Crystal & Space group & System & lab value & Method & Remark & Result \\
\hline
AgCNS & C2/c & -3% uniaxial strain along [100] & - & evGW0@r2SCAN & - & calculated smallest direct gap 4.252 eV \\
trigonal BaIO$_6$Tl & P312 & - & - & HSE06 & - & calculated smallest direct gap 3.392 eV; shear modulus (Hill average) 31.27 GPa; Young's modulus (Hill average) 82.95 GPa; elastic constant C11 162.9 GPa; elastic constant C12 96.72 GPa; elastic constant C13 44.09 GPa \\
In2Ga3P5 & Imm2 & -0.8% biaxial strain in the (100) plane & Ga0.6In0.4P (alloy, F-43m): band gap 1.85 eV (approximate; 30-35 nm film made by In ion implantation of GaP(111) and annealing) & HSE06 & - & calculated smallest direct gap 2.044 eV; hole mass (harmonic mean over directions) 0.222 m_e; energy relative to the unstrained cell 1.542 meV/atom; mean in-plane stress, positive in tension -1.390 GPa \\
monoclinic Ag$_2$MgSe$_2$SnTe$_2$ & C2 & - & - & HSE06 & - & calculated smallest direct gap 0.965 eV; hole mass (harmonic mean over directions) 0.305 m_e \\
Mg3Cd2ZnTe6 & P-4m2 & +0.5% uniaxial strain along [001] & - & HSE12s & - & calculated smallest direct gap 2.386 eV \\
SrPdF6 & R-3m & - & - & r2SCAN0 & - & calculated smallest direct gap 5.326 eV \\
rhombohedral Ag$_6$O$_6$Se & R$\bar{3}$ & +2% biaxial strain parallel to (11$\bar{2}$0) & - & v2-sregTM & doubtful: the gap is so narrow that the bands may be crossed or inverted & calculated smallest direct gap 0.490 eV \\
CTe14 & R-3m & - & - & DD-r2SCANH & - & calculated smallest direct gap 1.574 eV; median energy of the optical transitions 3.251 eV \\
rock-salt cadmium oxide & - & +2% biaxial strain in (110), no Poisson relaxation & CdO (Fm-3m): smallest direct gap 2.29 eV (polycrystal, Burstein-shifted, degenerate n-type, 0.9-1.6e20 electrons per cm3, photocurrent quantum-yield spectra) & HSE06 & doubtful & calculated smallest direct gap 1.960 eV \\
monoclinic AlO$_4$W & C2/m & +3% biaxial strain in (100), no Poisson relaxation & - & DD-r2SCANH & - & calculated smallest direct gap 2.667 eV \\
orthorhombic MgO$_4$Zn$_3$ & Pmc2$_1$ & - & Mg0.25Zn0.75O (alloy, wurtzite, P63mc): band gap 3.8 eV (film, 300 K, optical absorption) & LDA & - & calculated smallest direct gap 1.263 eV \\
rhombohedral F$_6$ITl & R$\bar{3}$m & - & - & HSE06 & - & calculated smallest direct gap 4.835 eV; hole mass (harmonic mean over directions) 3.946 m_e; median energy of the optical transitions 9.213 eV \\
Ag2SnCl6 & R-3 & -3% biaxial strain in the (0001) plane, other dimensions held & - & HSE06+D3(BJ) & - & calculated smallest direct gap 3.302 eV \\
GaSH & P1 & - & - & LDA & - & calculated smallest direct gap 2.250 eV \\
Cs3RbSe2 & P-4m2 & on the lattice of Cs3RbS2 & - & PBEsol & - & calculated smallest direct gap 1.987 eV \\
trigonal Ga$_6$SSe$_5$ & P3m1 & - & - & LDA & - & calculated smallest direct gap 0.771 eV \\